DFT results

Compound & Space group & Theory & V/N [Å³/atom] & experiment \\
\hline
CdVO$_{3}$ & #62 & DFT-PBE & 14.0 & volume 13.39 Å³/atom (diffraction) \\